When K9Pb [R-3] is calculated with r2SCAN meta-GGA, the calculated electronic band gap is 0.0 eV.
When Li2SnBr6 [R-3] is calculated with vdW-DF3-opt2, the calculated electronic band gap is 1.8 eV.
When rhombohedral Ra2AuP [R-3m] is calculated with r2SCAN meta-GGA, the calculated electronic band gap is 0.7 eV.
When monoclinic LiAgAl2S4 [Pc] (start: r²SCAN) is calculated with GW (G0W0 from r2SCAN), the calculated electronic band gap is 4.5 eV.
When CrHfTaO6 [P42nm] is calculated with DFT (PBE), the calculated electronic band gap is 1.2 eV.
When skippenite (Bi2TeSe2) is calculated with HSE06+D3, the calculated electronic band gap is 1.0 eV. In experiments on Bi2TeSe2 (alloy, R-3m), the band gap is 0.25 eV (ARPES at 10-80 K).
When tetragonal Zr2CoRhBi2 [I-42d] is calculated with DFT (PBE), the calculated electronic band gap is 0.8 eV.
We ran r2SCAN+U+rVV10 on triclinic RbMn(OH)4 [P-1] and found that its calculated electronic band gap is 2.4 eV.
When TeO2 [P-421m] is calculated with HSE06 hybrid DFT, the calculated electronic band gap is 3.9 eV. When TeO2 (P41212) is measured, the optical gap is 3.69 eV (from a Tauc plot for an indirect gap, at room temperature, by diffuse reflectance, on a powder).
When orthorhombic Y3Fe4Ni2Ge3Si3 [Imm2] is calculated with r2SCAN meta-GGA, the calculated electronic band gap is 0.0 eV.
We ran r2SCAN meta-GGA on tetragonal YAcNb2O8 [I-4] and found that its calculated electronic band gap is 4.4 eV.
We ran DFT (PBE) on Ti3B8 [C2/m] and found that its calculated electronic band gap is 0.0 eV.
When monoclinic CoPdBr5 [C2/c] is calculated with HSE06 hybrid DFT, the calculated electronic band gap is 1.7 eV.
We ran r2SCAN+rVV10 on MnVTe2 [R-3m] and found that its calculated electronic band gap is 0.5 eV.
When trigonal Mg2Al2S5 [P-3m1] is calculated with HSE06 hybrid DFT, the calculated electronic band gap is 2.9 eV.
We ran HSE06 hybrid DFT on monoclinic Cs4BSe2I3 [C2/m] and found that its calculated electronic band gap is 4.4 eV.